Calculated properties

With LDA (VWN), we obtain for LuZnTlC2 in P-4m2 (remark: doubtful) a DOS within ~0.2 eV of EF of 0.330 states/eV per atom.
Calculations on Cd3MgS2Se2 in Cmm2 with HSE06@PBE yield a calculated band-gap energy of 2.14 eV.
With PET-OMat-S (machine-learned potential), we obtain for Cd2STe in P3m1 an average volume per atom of 31.0 Å^3/atom.
With LAK, we obtain for Sr2ZrNbO6 in P4/mmm (external pressure of 2 GPa) a DOS within ~0.2 eV of EF of 0.239 states/eV per atom.
With DFT-LDA, we obtain for Pb2Hg2SeTe3 in Pm (on the lattice of Cd2Hg2SeTe3) (remark: doubtful) a DOS within ~0.2 eV of EF of 0.098 states/eV per atom.
With MACE-MPA-0 (machine-learned potential), we obtain for Hg5S4Te in I-4m2 (+2% (100) biaxial strain) an E(ε) − E(0) of 5.313 meV atom⁻¹ and an average of the two in-plane principal stresses (tension taken as positive) of 1.450 GPa.
In experiments on unstrained InP (zinc blende (B3), F-43m), the highest zone-centre phonon is 306.9 cm⁻¹ (confocal micro-Raman). Calculations on InP (+1% (001) biaxial strain) with PET-OMAD-S+D3(BJ) (machine-learned potential) (remark: without LO-TO splitting) yield a top zone-centre optical mode of 305 cm-1.
As measured, Co (Fm-3m) has a volume of 11.13 Å³/atom (diffraction). Calculations on Co in Fm-3m with DFT (PBE) yield an average volume per atom of 11.0 Å^3/atom.
Calculations on L1₀-ordered AuAg (+0.5% (100) biaxial strain) with SevenNet-l3i5 (machine-learned potential) yield a lowest optical phonon frequency at Γ (imaginary shown as negative) of 89.96 cm-1.
Calculations on Li4CS6O in P31m with MACE-MPA-0 (machine-learned potential) yield a lowest optical phonon frequency at Γ (imaginary shown as negative) of 76.98 cm-1.
Calculations on orthorhombic MgGeN2 with DFT-LDA (remark: doubtful: it includes the strain energy of another functional's geometry) yield a ΔEf of -0.86 eV per atom.
Calculations on Sb2Sn2O7 in Fd-3m with DFT (PBE) (remark: doubtful: it includes the strain energy of another functional's geometry) yield a ΔEf of -1.15 eV per atom.
With SevenNet-0 (machine-learned potential), we obtain for BaPO2I in Cmcm (remark: without LO-TO splitting) a top zone-centre optical mode of 672 cm-1.
With DFT (PBE), we obtain for LiSbTi2S6 in R3 (uniaxial [0001] strain of -0.75%) (remark: doubtful) a direction-averaged hole mass mh (harmonic mean) of 1.164 mₑ.
Calculations on NaZn2 in P6/mmm (at 4 GPa) with DFT (PBEsol) yield a volume change of -8.812 %.
With DFT (PBE), we obtain for cubic BaTiO3 in Pm-3m (+2% biaxial strain in the (001) plane, other dimensions held) a nearest-neighbor distance averaged over all atoms of 2.205 Å, a shortest Ba–X distance (X in the first shell) of 2.881 Å and a largest Ba–ligand distance in the first coordination shell of 2.909 Å.
Calculations on HgZnSe2 in P3m1 with Stillinger-Weber (force field) yield an average volume per atom of 25.3 Å^3/atom.
With PBE+U, we obtain for Rb3MnCo2F9 in P6_3/mmc a ΔEf of -2.77 eV per atom.
Calculations on a 2D form of TiSnTeSSe2 (+0.5% in-plane biaxial strain) with HSE06 hybrid DFT (remark: doubtful: the step to a band edge, which was taken from another method's bands, may not hold here) yield a calculated band-gap energy of 0.32 eV.
Calculations on LiSbTe2 in Pmma with DFT-LDA yield a DOS within ~0.4 eV of EF of 0.222 states/eV per atom and a total energy with respect to the P-3m1-ordered phase of 59.43 meV atom⁻¹.
Measurements on unstrained CuBr (F-43m) find a hole mass of 1.4 m_e. With DFT (PBE), we obtain for gamma-CuBr (+2% biaxial (111) strain at constant perpendicular cell length) a direction-averaged hole mass mh (harmonic mean) of 0.415 mₑ and an E(ε) − E(0) of 4.165 meV atom⁻¹.
With r2SCAN meta-GGA, we obtain for AgNiIn2 in Pmm2 (at 16 GPa) an average volume per atom of 16.1 Å^3/atom.
With DFT (PBE), we obtain for BiCu2PS2 in I4/mmm a calculated band-gap energy of 0.00 eV.
Measurements on TaV2 (Fd-3m) find a band gap of 0 eV (C-15, a metal, no gap). Calculations on C15 TaV2 with DFT (PBE) yield a calculated band-gap energy of 0.00 eV.